First-principles data

δ-MoN in P63mc, +1% biaxial strain in the (0001) plane; PET-OMat-S (machine-learned potential); volume 10 Å³/atom; vs observed: unstrained MoN (P63mc): volume 10.01 Å³/atom (diffraction)